- Ti₂ZnN MAX phase: WC electronic density of states near the Fermi level (within about 0.2 eV) 0.551 states/eV per atom
- ZrRuNiIn in F4̄3m, no. 216: WC electronic density of states near the Fermi level (within about 0.2 eV) 0.747 states/eV per atom, mean magnitude of the group velocity on the Fermi surface 3.560 10⁵ m/s
- Cs2NaCdF6 in Fm-3m: HISS (remark: doubtful: the cell's symmetry or starting geometry may have kept it from a lower structure) electronic density of states near the Fermi level (within about 0.2 eV) 0.843 states/eV per atom
- Cu₃SbSe₄ in P4̄3m, no. 215, with the lattice vectors of Cu₃AsSe₄: DFT (LDA) electronic density of states near the Fermi level (within about 0.2 eV) 0.289 states/eV per atom
- PtGe in R-3m: DFT-r2SCAN electronic density of states near the Fermi level (within about 0.2 eV) 0.322 states/eV per atom, mean magnitude of the group velocity on the Fermi surface 10.80 10⁵ m/s, free-carrier plasma energy averaged over all directions 7.809 eV, ab-plane unscreened plasma frequency 8.050 eV, bare c-axis plasma frequency ωp,c 7.303 eV, ⟨ρλ⟩ (orientational average) 9.305 10⁻¹⁶ Ω m²
- YRuAl in P6̄m2, no. 187, with the lattice vectors of YRuGa: DFT-HSE06 electronic density of states near the Fermi level (within about 0.2 eV) 0.504 states/eV per atom, mean magnitude of the group velocity on the Fermi surface 6.050 10⁵ m/s
- Ta₂WCN₂ in Amm2, no. 38: HISS+SOC electronic density of states near the Fermi level (within about 0.2 eV) 0.034 states/eV per atom
- CoNi₃Cu₂Sn₂ in Fmmm, no. 69: HISS electronic density of states near the Fermi level (within about 0.2 eV) 0.215 states/eV per atom
- RuRhPtAl3 in Amm2, +3% biaxial strain in the (001) plane: vdW-DF-cx electronic density of states near the Fermi level (within about 0.2 eV) 0.244 states/eV per atom
- CaCu₂O₃ in Cmmm, no. 65: r2SCAN+rVV10 electronic density of states near the Fermi level (within about 0.2 eV) 0.325 states/eV per atom
- YScSi in P4/nmm: DFT-HSE06 electronic density of states near the Fermi level (within about 0.2 eV) 0.482 states/eV per atom, modulus of rigidity (Hill average) 61.32 GPa, isotropic Young's modulus in the Voigt–Reuss–Hill (VRH) scheme 147.1 GPa, second-order elastic constant C11 140.5 GPa, second-order elastic constant C12 57.36 GPa, second-order elastic constant C13 36.91 GPa
- BaPt₂As in I4̄2d, no. 122: DFT-HSE06 (remark: doubtful) electronic density of states near the Fermi level (within about 0.2 eV) 0.213 states/eV per atom
- SrAuSi₃ in I4mm, no. 107: DFT-HSE06 electronic density of states near the Fermi level (within about 0.2 eV) 0.188 states/eV per atom
- IrPt in P4/nmm, no. 129: DFT-PBEsol electronic density of states near the Fermi level (within about 0.2 eV) 1.111 states/eV per atom, mean magnitude of the group velocity on the Fermi surface 4.552 10⁵ m/s
- CsCl-type FeSi, -1% (111) biaxial strain: DFT-r2SCAN electronic density of states near the Fermi level (within about 0.2 eV) 0.274 states/eV per atom, energy difference ΔE with respect to the unstrained lattice 2.749 meV per atom, mean in-plane normal stress in the tension-positive convention -4.486 GPa
- C54 TiSi2 in Fddd: DFT-r2SCAN electronic density of states near the Fermi level (within about 0.2 eV) 0.344 states/eV per atom, free-carrier plasma energy averaged over all directions 5.298 eV, ⟨ρλ⟩ (orientational average) 12.22 10⁻¹⁶ Ω m²; vs lab value: plasma energy = 4.2 eV (Drude fit to optical constants)
- CSi₇ in Pm, no. 6: DFT (LDA) electronic density of states near the Fermi level (within about 0.2 eV) 0.084 states/eV per atom
- Ba₂MgIn₃ in Cm, no. 8, -0.75% (001) biaxial strain: r2SCAN+SOC electronic density of states near the Fermi level (within about 0.2 eV) 0.479 states/eV per atom
- TiN, -2% (111) biaxial strain: DFT-PBEsol electronic density of states near the Fermi level (within about 0.2 eV) 0.390 states/eV per atom, mean magnitude of the group velocity on the Fermi surface 7.407 10⁵ m/s, energy difference ΔE with respect to the unstrained lattice 14.09 meV per atom, mean in-plane normal stress in the tension-positive convention -12.53 GPa
- Sc₃Cu₄Si₂ in P6̄2m, no. 189: DFT-r2SCAN electronic density of states near the Fermi level (within about 0.2 eV) 0.498 states/eV per atom
- Ta₄Nb₃ in P6/mmm, no. 191, -1.2% (0001) biaxial strain: AM05 electronic density of states near the Fermi level (within about 0.2 eV) 0.893 states/eV per atom, mean in-plane normal stress in the tension-positive convention -4.190 GPa
- TaWPt₆ in P6̄m2, no. 187: vdW-DF electronic density of states near the Fermi level (within about 0.2 eV) 0.467 states/eV per atom
- LaCuP in P6₃/mmc, no. 194: DFT (LDA) (remark: doubtful: the average over energy may be far from the value at the Fermi level itself, and can even change the other way) electronic density of states near the Fermi level (within about 0.2 eV) 0.786 states/eV per atom
- Cu₂Al in Fm3̄m, no. 225, with the lattice vectors of Au₂Al: DFT-r2SCAN electronic density of states near the Fermi level (within about 0.2 eV) 0.436 states/eV per atom, mean magnitude of the group velocity on the Fermi surface 10.38 10⁵ m/s, free-carrier plasma energy averaged over all directions 8.483 eV, ⟨ρλ⟩ (orientational average) 7.496 10⁻¹⁶ Ω m²
- ZrHfS₃Te in P3m1, no. 156: OFR2 electronic density of states near the Fermi level (within about 0.2 eV) 0.238 states/eV per atom
- Ga₃AlN₃As in P3m1, no. 156: WC electronic density of states near the Fermi level (within about 0.2 eV) 0.108 states/eV per atom
- WTi₃N₄ in P3m1, no. 156: AM05 electronic density of states near the Fermi level (within about 0.2 eV) 0.656 states/eV per atom
- TiMnPt₂ in I4/mmm, no. 139: DFT (LDA) electronic density of states near the Fermi level (within about 0.2 eV) 0.802 states/eV per atom, mean magnitude of the group velocity on the Fermi surface 3.349 10⁵ m/s, degree of spin polarisation around EF -44.52 %, highest spin magnetic moment among all atomic sites 3.212 Bohr magnetons
- YMnPb in P6₃/mmc, no. 194: rev-vdW-DF2 electronic density of states near the Fermi level (within about 0.2 eV) 1.214 states/eV per atom, degree of spin polarisation around EF -51.61 %, highest spin magnetic moment among all atomic sites 3.457 Bohr magnetons
- TiNbCN in P2₁/m, no. 11: optB88-vdW electronic density of states near the Fermi level (within about 0.2 eV) 0.334 states/eV per atom
- Ti₃Zn in Pm3̄n, no. 223: DFT-r2SCAN electronic density of states near the Fermi level (within about 0.2 eV) 0.963 states/eV per atom
- ZnGa3 in I4/mmm: DFT-HSE06 electronic density of states near the Fermi level (within about 0.2 eV) 0.326 states/eV per atom, mean magnitude of the group velocity on the Fermi surface 16.22 10⁵ m/s